DFT results

formula & symmetry & case & measured & method & remark & result \\
\hline
intermetallic Nb$_{7}$Ni & R$\bar{3}$m, #166 & +1% [11$\bar{2}$0] uniaxial strain & - & PBEsol & - & density of electronic states g(E) within roughly 0.4 eV on either side of the Fermi level 0.969 states/eV per atom; E$_{strain}$ 0.784 meV atom⁻¹; uniaxial normal stress (compression negative) 1.406 GPa \\
barium zirconium hafnium oxide (BaZrHf$_{2}$O$_{7}$) & C2, #5 & - & - & AM05 & doubtful & electron effective mass m* 1.59 m_0 \\
intermetallic LaZn$_{4}$Ga$_{2}$ & Cmmm, #65 & at 5 GPa & - & PBEsol & - & V/N 17 Å³ per atom \\
alpha-GeSe & Pnma & +1.5% uniaxial strain along [010] & unstrained GeSe (Pnma): volume 22.57 Å³/atom (diffraction) & r2SCAN+rVV10 & - & V/N 24 Å³ per atom \\
AlNaGeSe$_{4}$ & I$\bar{4}$, #82 & in the AgAlGeSe$_{4}$ lattice & - & HSEsol & - & calculated energy band gap 2.7 eV \\
AuPd4 & I4/mmm & - & - & RPA@r2SCAN & - & formation energy per atom 0.0 eV atom⁻¹ \\
GeSi5 & C222 & +3% biaxial strain in the (001) plane, other dimensions held & - & evGW0@r2SCAN & - & calculated energy band gap 0.9 eV \\
intermetallic Ru$_{2}$NiCu$_{5}$ & P3m1, #156 & - & - & PBEsol & - & density of electronic states g(E) within roughly 0.2 eV on either side of the Fermi level 0.832 states/eV per atom \\
Mg5ZnSe3Te3 & P3m1 & -1.5% biaxial strain in the (11-20) plane & - & r²SCAN & - & electron effective mass m* 0.21 m_0 \\
intermetallic Ir$_{2}$In$_{5}$ & C2/c, #15 & - & - & PBEsol & - & minimum optical phonon frequency ω$_{min}$ at the Γ point (imaginary modes negative) 50.37 1/cm \\
intermetallic Pt$_{2}$Cu$_{4}$Al & R3m, #160 & in the Ni$_{2}$Cu$_{4}$Al lattice & - & r²SCAN & - & density of electronic states g(E) within roughly 0.2 eV on either side of the Fermi level 0.319 states/eV per atom \\
GeGaF$_{5}$ & C2/c, #15 & - & - & PBEsol & - & V/N 14 Å³ per atom \\
Pd$_{3}$HfTe$_{2}$Se$_{6}$ & P1, #1 & - & - & r²SCAN & - & V/N 24 Å³ per atom \\
LaC2 & C2/m & - & LaC2 (C11 type, tetragonal, I4/mmm): density 5.3 g/cm³ & PBEsol & - & ρ 5.952 g/cm^3; mean nearest-neighbor separation 1.730 Å; a-axis lattice constant 5.461 Å; cell parameter along the b axis 5.406 Å; lattice parameter c 6.343 Å; lattice parameter β (conventional cell) 103.8 ° \\
intermetallic Ti$_{3}$Ru$_{2}$Cu & P4/mmm, #123 & - & - & PET-MAD-S 1.6 (machine-learned potential) & - & bulk modulus B 139 GPa \\
intermetallic TiW$_{2}$Al$_{6}$ & C222, #21 & at 12 GPa & - & r²SCAN & - & density of electronic states g(E) within roughly 0.2 eV on either side of the Fermi level 0.709 states/eV per atom \\
rubidium potassium mercury telluride (RbKHgTe) & F$\bar{4}$3m, #216 & - & - & PBEsol & - & V/N 36 Å³ per atom \\
intermetallic TaNbMn & Imma, #74 & FM & - & PBEsol & - & a-axis lattice constant 5.126 Å; cell parameter along the b axis 5.261 Å; lattice parameter c 6.892 Å; ρ 11.75 g/cm^3; mean nearest-neighbor separation 2.623 Å \\
ordered Sr$_{0.5}$Ca$_{0.5}$N$_{2}$ & C2, #5 & - & - & PBEsol & - & bulk modulus B 70 GPa \\
LiAlO2 & P63/mmc & - & - & PBEsol & - & direction-averaged hole mass m$_{h}$ (harmonic mean) 1.147 m_0 \\
Ag$_{3}$K$_{3}$SbAs & R3m, #160 & at 4.5 GPa & - & rVV10 & - & calculated minimum direct band gap 0.801 eV \\
hexagonal FeGe & P6/mmm & +3% uniaxial strain along [0001] & unstrained FeGe (hexagonal, P6/mmm): ordered moment 1.67 μB (for Fe, 4.2 K) & LDA & - & density of electronic states g(E) within roughly 0.2 eV on either side of the Fermi level 0.830 states/eV per atom; electron spin polarization in an energy window around E$_{F}$ -51.38 %; largest local spin magnetic moment μ$_{spin}$ 1.433 μB \\
iron osmium boride (Fe$_{2}$OsB$_{3}$) & R32, #155 & - & - & PET-OMat-S (machine-learned potential) & - & second-order elastic constant C$_{44}$ 187.3 GPa; ν$_{H}$ 0.273; longitudinal wave speed c$_{L}$ in a polycrystal 7.031 km s⁻¹; v$_{t}$ (polycrystal) 3.928 km s⁻¹; elastic Debye temperature θ$_{D}$ 625.8 K \\
Mo2IrCo5 & Amm2 & +2.25% shear strain between [010] and [100] & - & SCAN & - & net spin moment 0.5 Bohr magnetons per atom \\
Tl$_{4}$C$_{2}$Te$_{5}$Se & C2, #5 & - & - & r²SCAN & - & average distance from the Te site to the atoms in its nearest-neighbour shell 2.076 Å \\
Ga$_{2}$In$_{2}$Te$_{3}$O$_{3}$ & Cm, #8 & - & - & r2SCAN+D3(BJ) & - & average distance from the O site to the atoms in its nearest-neighbour shell 1.944 Å \\
TiFeN & P4/nmm & spins up-down-up-down & - & PBEsol & - & net spin moment 0.0 Bohr magnetons per atom \\
lutetium arsenate & P2$_{1}$/c, #14 & - & LuAsO4 (I41/amd): volume 12.53 Å³/atom (diffraction) & r²SCAN & - & V/N 11 Å³ per atom \\
intermetallic Sc$_{2}$PdCu$_{2}$ & I4/mmm, #139 & - & - & r2SCAN+SOC & - & density of electronic states g(E) within roughly 0.2 eV on either side of the Fermi level 0.426 states/eV per atom \\
niobium silicide (Nb$_{8}$Si) & I4/mmm, #139 & - & - & HSE12 & - & calculated energy band gap 0.0 eV \\
B4 magnesium selenide & - & -0.75% [1$\bar{1}$00] uniaxial strain & - & PBEsol & - & E$_{strain}$ 0.193 meV atom⁻¹; uniaxial normal stress (compression negative) -0.299 GPa \\
silver aluminum sulfide & P3m1, #156 & +1% [11$\bar{2}$0] uniaxial strain & - & HSE06 & - & ⟨ε$_{⊥}$⟩ -0.251 % \\